Benchmark for C4H11B10ClNO3Re (P1)

Volume
- calculated, r2SCAN+rVV10: 10.65 Å³/atom
- expt.: 11.08 Å³/atom (110 K, diffraction)